Computed values

SevenNet-0 (machine-learned potential) predicts that rhombohedral KNbO3 in R3m (input structure in space group R3c) has an atomic volume of 13.7 A^3/atom. In the lab, KNbO3 (P4mm) shows a volume of 12.98 Å³/atom (diffraction).